* orthorhombic lithium iron nitride (Li3FeN2) (#72), applied [001]–[100] shear of +5.4%: DFT (PBE) mean nearest-neighbor separation 1.980 Å, smallest first-neighbour distance of nitrogen 1.894 Å, longest center-to-vertex distance in the N coordination polyhedron 2.216 Å
* monoclinic ordered In0.5Ga0.5P0.625As0.375 (#8), Cm chemical order, 58% hetero-pairs: DFT-LDA (remark: doubtful: it includes the strain energy of another functional's geometry) E_f -0.25 eV atom⁻¹
* B2 W0.5Mo0.5, -3% strain applied along the [111] axis: DFT-LDA mean atomic volume 15.0 Å³ per atom
* orthorhombic CdBe4SSe4 (#44): PET-MAD-S 1.6 (machine-learned potential) frequency of the lowest Γ-point optical mode (negative values denote imaginary frequencies) 65.63 cm-1
* orthorhombic yttrium niobate (YNbO4) (#65): DFT (PBEsol) calculated electronic band gap 2.30 eV; vs observed: YNbO4 (C2/c): band gap 4.4 eV (transmittance)
* Ta2O5 (Cmmm), -1.5% uniaxial strain along [001]: RPBE calculated electronic band gap 2.13 eV; vs observed: Ta2O5 (phase not stated): band gap 4.0 eV (n-type)
* Ba2ZrTiO6 (P4/mmm), at 10 GPa: DFT (PBE) (remark: doubtful) conduction-band effective mass 0.67 m₀
* orthorhombic ordered Ba0.5Sr0.5TiO3 (#38): DFT (PBEsol) mean atomic volume 12.2 Å³ per atom
* wurtzite mercury sulfide: HSEsol calculated E_g (direct) 0.335 eV; vs observed: HgS (α (cinnabar, hexagonal), P3121): band gap 2.0 eV
* orthorhombic ordered Sn0.625Ge0.375O (#44), ε_biax = +2.25% in the (001) plane, all other strains zero: r2SCAN+rVV10 ΔE vs. the undeformed cell 10.74 meV per atom, average in-plane stress (σ_xx + σ_yy)/2 (tensile > 0) 4.558 GPa
* tetragonal GeSc2Se2Te2 (#119): PET-OMat-S (machine-learned potential) (remark: without LO-TO splitting) highest optical phonon frequency at Γ 206 cm-1
* rhombohedral CrGa3Al2 intermetallic (#167): DFT (PBE) max. atomic spin moment m_s 0.000 μ_B